formula; space group; case; functional; remark; result; expt.
MnFeBi; P6̄2m; -; PET-OMat-S (machine-learned potential); -; volume 17.9 Å³/atom; -
Al₂AsSb; P3m1; -; PBEsol; doubtful: the gap is so narrow that the bands may be inverted; hole mass (harmonic mean over directions) 0.222 m_e; -
CoAl₃; P4/mmm; -; r²SCAN; -; "density of states within about 0.2 eV of the Fermi level 0.404 states/eV per atom; mean Fermi velocity 6.143 10⁵ m/s"; -
NiAl₂; C2/m; biaxial ε∥ = -0.75%, (001) plane; PBEsol; -; "density of states within about 0.2 eV of the Fermi level 0.336 states/eV per atom; energy relative to the unstrained cell 1.103 meV/atom; mean in-plane stress, positive in tension -1.748 GPa"; -
Ge₅Si; Imm2; -; GFN1-xTB (tight binding); doubtful: the gap is so narrow that the bands may be inverted; hole mass (harmonic mean over directions) 0.061 m_e; -
LiC; Immm; biaxial ε∥ = -2.4%, (001) plane; CHGNet 0.3.0+D3(BJ) (machine-learned potential); -; volume 11.4 Å³/atom; unstrained LiC (Immm): volume = 11.99 Å³/atom (diffraction)
NdOBr; Cmme; uniaxially strained by -0.75% along [100]; PBEsol; doubtful: the gap is so narrow that the bands may be inverted; hole mass (harmonic mean over directions) 8.337 m_e; -
YSc2InN4; Pmm2; -; r²SCAN; -; hole mass (harmonic mean over directions) 0.418 m_e; -
HgSiN2; P3m1; at 10 GPa; PBE; -; change in volume -6.159 %; -
Tl₂VCS; P6̄m2; spin-paired calculation; PW91; -; "density of states within about 0.4 eV of the Fermi level 0.645 states/eV per atom; energy relative to the ferromagnetic start 78.05 meV per V atom"; -
Ga₃PAs₂; Imm2; -; GFN1-xTB (tight binding); without LO-TO splitting; highest zone-center phonon frequency 308 cm-1; -
HfZrAlN₃; P3m1; -; BLYP; -; computed band gap 0.00 eV; -
LiSnNO; Pca21; -; MACE-MPA-0 (machine-learned potential); -; lowest optical phonon at the zone centre (negative if imaginary) 94.99 cm⁻¹; -
La₂TiFeO₆; P4/mmm; -; PBE; -; "density of states within about 0.2 eV of the Fermi level 0.331 states/eV per atom; spin polarisation near the Fermi level -38.72 %; largest spin moment on one atom 2.778 μB"; -
WMoS4; -; sheet; PBEsol; -; lowest optical phonon at the zone centre (negative if imaginary) 145.1 cm⁻¹; -
phenacite-type Ge₃N₄; -; uniaxially strained by +0.8% along [0001]; PBE; -; static dielectric constant 10.3; Ge3N4 (phase not stated): static permittivity = 6.5 (film)